{"formula": "IrCuGe₂", "sg": "Pnnm", "xc": "DFT (PBEsol)", "V/N [Å³ per atom]": 15.6}
{"formula": "CdI2-type SnSe₂", "xc": "PBE+D3(BJ)", "V/N [Å³ per atom]": 25.6, "measured": "volume 25.74 Å³/atom (diffraction)"}
{"formula": "ordered TiPtSi₀.₅Ge₀.₅", "sg": "P4̄m2", "xc": "r2SCAN meta-GGA", "V/N [Å³ per atom]": 17.2}
{"formula": "VW2Si6", "sg": "C2/m", "xc": "MACE-MPA-0 (machine-learned potential)", "V/N [Å³ per atom]": 13.3}